DFT results

| formula | symmetry | case | method | remark | result | expt. |
|---|---|---|---|---|---|---|
| Na6CTe | Pmmm | - | PET-OMAD-S (machine-learned potential) | - | lowest zone-centre optic mode frequency (negative when imaginary) -86.25 1/cm | - |
| Sr3CaSe4 | Cmmm | biaxially strained by -1.6% in the (001) plane | PBE | - | computed E_gap 2.1 eV | - |
| W3NbC4 | P4/mmm | - | LAK | - | N(E) within ~0.2 eV of EF 0.467 states/eV per atom | - |
| In2GaAlSbAs3 | Cm | - | MACE-MPA-0 (machine-learned potential) | - | V/N 28 Å³ per atom | - |
| Te6O11Br2 | Cmcm | - | HSE06@PBE | - | computed E_gap 3.6 eV | - |
| TiZr2Ta5Si4 | Cmm2 | - | PBEsol | - | V/N 16 Å³ per atom | - |
| Ni2Cu3Al3 | C2/m | biaxially strained by -1.5% in the (010) plane | LDA | - | N(E) within ~0.2 eV of EF 0.325 states/eV per atom; total energy per atom referenced to zero strain 4.616 meV atom⁻¹; ⟨σ∥⟩ (tension positive) -4.328 GPa | - |
| In3GaS4 | P3m1 | - | PBE+D3(BJ) | - | density ρ 4.490 g/cm^3; average nearest-neighbor distance 2.489 angstrom; a-axis length 3.800 angstrom; cell parameter along the c axis 16.04 angstrom; mean distance between the sulfur site and the 3 closest atoms 2.489 angstrom | - |
| wurtzite InN | P63mc | - | r2SCAN | - | formation enthalpy -0.1 eV per atom | formation enthalpy -4.2 kcal/mol (298 K) |
| GeSi7C8 | P3m1 | - | PBEsol | - | V/N 11 Å³ per atom | - |
| WMoN2 | P3m1 | +3.6% shear, axes [11-20] and [1-100] | rev-vdW-DF2 | - | N(E) within ~0.2 eV of EF 0.357 states/eV per atom | - |
| SrPbNb2O6 | P4/mmm | biaxially strained by +2% in the (001) plane | optB88-vdW | - | N(E) within ~0.2 eV of EF 0.333 states/eV per atom; total energy per atom referenced to zero strain 11.70 meV atom⁻¹; ⟨σ∥⟩ (tension positive) 6.665 GPa | - |
| GeSc2Se4 | - | two-dimensional (2D) nanosheet, biaxial in-plane strain ε = -1.5% | rev-vdW-DF2 | doubtful | electron affinity χ 5.2 eV | - |
| xenotime-type scandium orthophosphate | - | under uniaxial strain of +0.75% in the [110] direction | PBEsol | doubtful | electron band mass 2.36 m0 | - |
| tetragonal SrSnO3 | I4/mcm | -1.5% biaxial strain in the (100) plane | SevenNet-l3i5 (machine-learned potential) | - | V/N 14 Å³ per atom | unstrained SrSnO3 (Pnma): volume 13.13 Å³/atom (diffraction) |
| tetragonal cesium superoxide | - | +2% equibiaxial strain in (001), other strain components zero | LDA | - | computed E_gap 0.0 eV | - |
| InGa2AlO6 | R3 | biaxially strained by +1% in the (0001) plane | GW (G₀W₀@PBE) | - | computed E_gap 3.8 eV | - |
| Hf2SnGeO8 | Immm | biaxially strained by -0.5% in the (100) plane | PET-OMAD-S+D3(BJ) (machine-learned potential) | - | total energy per atom referenced to zero strain 0.676 meV atom⁻¹; ⟨σ∥⟩ (tension positive) -1.877 GPa | - |
| Pb2ZrTiO6 | Amm2 | -2% uniaxial strain along [100] | SevenNet-l3i5 (machine-learned potential) | doubtful: it relaxed to a cell whose proportions differ from the given one's by over 8% | V/N 15 Å³ per atom | - |
| Cu2InGaO4 | P2/m | under uniaxial strain of -1% in the [100] direction | LDA | - | lowest zone-centre optic mode frequency (negative when imaginary) 42.76 1/cm | - |
| Fe13Ge3 | Pm-3m | - | PBEsol | - | formation enthalpy -0.1 eV per atom | - |
| Ta3Hf2N5 | Amm2 | - | PBEsol | - | computed E_gap 0.0 eV | - |
| InGaAlP3 | P3m1 | - | PBEsol | - | electron band mass 0.12 m0 | - |
| AgInFe2Te4 | I-42m | biaxially strained by -0.75% in the (001) plane | PBEsol | doubtful: the cell may not be fully relaxed | average nearest-neighbor distance 2.595 angstrom; distance from iron to the closest atom in its first coordination shell 2.533 angstrom; largest Fe–ligand distance in the first coordination shell 2.537 angstrom | - |